Computed values

* La2CuAl [P4/mmm]: GGA-PBE V/N 26.0 A^3/atom
* W3PtS8 (tungsten platinum sulfide) [P-6m2]: vdW-DF-cx V/N 17.9 A^3/atom
* Sc5B2N7 [R3m]: PET-OMat-S (machine-learned potential) V/N 12.4 A^3/atom
* Ti5NbN6 (titanium niobium nitride) [C2/m], biaxially strained by +3% in the (001) plane: GFN1-xTB (tight binding) V/N 8.9 A^3/atom
* antifluorite Na2Se [Fm-3m]: GGA-PBEsol V/N 26.0 A^3/atom; vs measured: volume 26.31 Å³/atom (diffraction)
* beta-N4Si3 [P63/m], +1.6% uniaxial deformation along [0001]: GGA-PBE V/N 10.7 A^3/atom; vs measured: unstrained N4Si3 (P63/m): volume 10.39 Å³/atom (200 K, diffraction)
* CsVMo2O8 [P-3m1]: PBE+U V/N 19.6 A^3/atom; vs measured: volume 18.45 Å³/atom (diffraction)
* TiC (titanium carbide) [P63/mmc]: SCAN V/N 12.0 A^3/atom; vs measured: TiC (Fm-3m): volume 10.13 Å³/atom (diffraction)
* STeW [P-6m2]: PBE+D3(BJ) V/N 20.4 A^3/atom
* Al4As2PSb [Pmm2], biaxially strained by +2% in the (001) plane: r²SCAN V/N 24.2 A^3/atom
* SnGe5 (tin germanide) [C2/m], biaxially strained by +0.5% in the (001) plane: GGA-PBE V/N 26.0 A^3/atom
* Ba2BiSbO6 [Fm-3m]: PET-OMat-S+D3(BJ) (machine-learned potential) V/N 16.0 A^3/atom; vs measured: volume 15.79 Å³/atom (diffraction)
* 24R-CSi: GFN1-xTB (tight binding) V/N 11.3 A^3/atom; vs measured: volume 10.37 Å³/atom (24-layer polytype, diffraction)
* GaAl3N4 [Cm], -1.5% biaxial strain in the (001) plane: LDA V/N 10.2 A^3/atom
* Li2H2SeO5 [P21], -2.4% uniaxial strain along [001]: MACE-MPA-0 (machine-learned potential) V/N 11.9 A^3/atom; vs measured: unstrained Li2H2SeO5 (P21): volume 11.30 Å³/atom (293 K, diffraction)
* TaNb3P4 [C2], +0.75% uniaxial strain along [100]: WC V/N 15.7 A^3/atom
* chalcopyrite MgN2Si, -0.8% uniaxial deformation along [001]: GGA-PBE V/N 10.8 A^3/atom
* ZrTiS4 [P-4m2], at 8 GPa: GGA-PBEsol V/N 17.5 A^3/atom
* Co-Au-Cu-In compound CoAuCuIn [F-43m], biaxially strained by -1.2% in the (110) plane: PET-OMat-S (machine-learned potential) V/N 15.0 A^3/atom
* HgNd2O6Si [P4/mmm]: GGA-PBEsol V/N 12.6 A^3/atom
* HfZr2N3 (hafnium zirconium nitride) [P-3m1], -2.4% uniaxial deformation along [11-20]: PET-OMAD-S (machine-learned potential) V/N 11.5 A^3/atom
* TiVO4 (titanium vanadium oxide) [I-4m2]: LDA V/N 10.7 A^3/atom
* NbWSe4 (niobium tungsten selenide) [P-6m2], biaxially strained by -3.6% in the (0001) plane: GFN1-xTB (tight binding) V/N 17.3 A^3/atom
* O6Si2Ti [C222], biaxially strained by +3% in the (001) plane: PET-OMat-S+D3(BJ) (machine-learned potential) V/N 16.1 A^3/atom
* Cu2NiPbS4 (copper nickel lead sulfide) [I-4], +1.6% uniaxial deformation along [001]: revTPSS V/N 19.7 A^3/atom
* NiO (nickel oxide) [R-3m]: rigid-ion Morse (force field) V/N 9.2 A^3/atom; vs measured: NiO (Fm-3m): volume 9.08 Å³/atom (diffraction)
* NbWO5 (niobium tungsten oxide) [I4mm]: r²SCAN V/N 18.3 A^3/atom
* MgIrP2 [R3m], at 3 GPa: GGA-PBE V/N 20.3 A^3/atom
* Fe-Co-Pd-Ni compound Fe2CoPdNi4 [C2/m], +0.75% uniaxial deformation along [010]: EAM (force field) V/N 11.7 A^3/atom
* AlBN2 [P3m1], biaxially strained by -1.5% in the (0001) plane: GGA-PBEsol V/N 7.9 A^3/atom
* ScNbN2Cl2 [P-6m2]: rev-vdW-DF2 V/N 16.9 A^3/atom
* LiBiSe2 (lithium bismuth selenide) [R-3m]: MACE-MPA-0 (machine-learned potential) V/N 24.6 A^3/atom